compound & space group & system & observed & functional & result \\
\hline
CdCu₂O₂ & C222, #21 & - & - & HSE06 & calculated band gap 1.04 eV \\
zirconium nitride iodide & I4̄m2, #119 & - & - & r2SCAN & high-frequency dielectric constant ε_∞ 5.92 \\
Zn₃Sr₂ & Cmcm, #63 & wavelength: 555, thickness: 10 & - & PBEsol & lowest plasma energy E_p over electric-field directions 3.43 eV; ω_p,mid/ω_p,max (principal values) 0.88; optical reflectivity at a wavelength of 555 nm 69 %; negative of the ratio of the real to the imaginary part of the permittivity at 555 nm 1.44; CIE L* 87; a* -2 \\
lead cyanamide & C2/m, #12 & - & PbCN2 (Pna21): volume = 15.75 Å³/atom (diffraction) & r2SCAN & volume 17.0 Å³/atom \\
BaRaH₃ & P2₁/m, #11 & - & - & r2SCAN & D_calc 4.94 g cm⁻³; crystal binding energy relative to isolated atoms 2.60 eV/atom; N(E_F) 0.185 per eV per atom \\
SrGa2As2 & P63/mmc & - & SrGa2As2 (monoclinic, P2/m): density = 5.175 g/cm³ (200 K, X-ray density) & r2SCAN & D_calc 5.13 g cm⁻³; formation energy with respect to competing phases 13 meV/atom; crystal binding energy relative to isolated atoms 3.42 eV/atom \\
Au₂ZnBr₄ & Ima2, #46 & - & - & TASK & calculated difference between the minimum direct gap and the fundamental gap with the TASK functional 0.28 eV \\
KIBrCl & C2/m & - & - & r²SCAN+rVV10 & lowest optical phonon frequency ω_opt(Γ) 36 cm^-1; highest Γ-point phonon frequency including LO–TO splitting 241 cm^-1 \\